{"compound": "Zn₂SnGeO₆", "space_group": "R3, No. 146", "method": "PBEsol", "longitudinal speed of sound in a polycrystal [km/s]": 6.976, "transverse speed of sound in a polycrystal [km/s]": 3.694, "elastic Debye temperature [K]": 563.0}
{"compound": "radium telluride RaTe", "space_group": "Fm-3m, No. 225", "method": "HSE06", "longitudinal speed of sound in a polycrystal [km/s]": 2.834, "transverse speed of sound in a polycrystal [km/s]": 1.609, "elastic Debye temperature [K]": 147.1}
{"compound": "beryllium cadmium telluride BeCd₃Te₄", "space_group": "P-43m, No. 215", "method": "PET-MAD-S 1.6 (machine-learned potential)", "longitudinal speed of sound in a polycrystal [km/s]": 3.417, "transverse speed of sound in a polycrystal [km/s]": 1.768, "elastic Debye temperature [K]": 186.6}
{"compound": "cubic Mg₂Ge", "experimental value": "Debye temperature 492 K (from elastic constants measured by sound velocities at 80-300 K)", "method": "PBEsol", "longitudinal speed of sound in a polycrystal [km/s]": 5.940, "transverse speed of sound in a polycrystal [km/s]": 3.696, "elastic Debye temperature [K]": 436.7}
{"compound": "Ta-V-Fe-Ir compound Ta₃V₃FeIr", "space_group": "R3, No. 146", "method": "PBEsol", "longitudinal speed of sound in a polycrystal [km/s]": 5.432, "transverse speed of sound in a polycrystal [km/s]": 2.929, "elastic Debye temperature [K]": 398.8}
{"compound": "ruthenium osmium phosphide Ru₂OsP₁₂", "space_group": "P1, No. 1", "method": "PBEsol", "longitudinal speed of sound in a polycrystal [km/s]": 7.594, "transverse speed of sound in a polycrystal [km/s]": 4.520, "elastic Debye temperature [K]": 599.2}
{"compound": "Zr-V-Co-Cu compound Zr₂VCo₂Cu", "space_group": "C2/m, No. 12", "method": "HSE06", "longitudinal speed of sound in a polycrystal [km/s]": 5.709, "transverse speed of sound in a polycrystal [km/s]": 2.935, "elastic Debye temperature [K]": 401.9}
{"compound": "Li₄MgZnCd₂As₄", "space_group": "I-42m, No. 121", "method": "PBEsol", "longitudinal speed of sound in a polycrystal [km/s]": 4.674, "transverse speed of sound in a polycrystal [km/s]": 2.783, "elastic Debye temperature [K]": 342.6}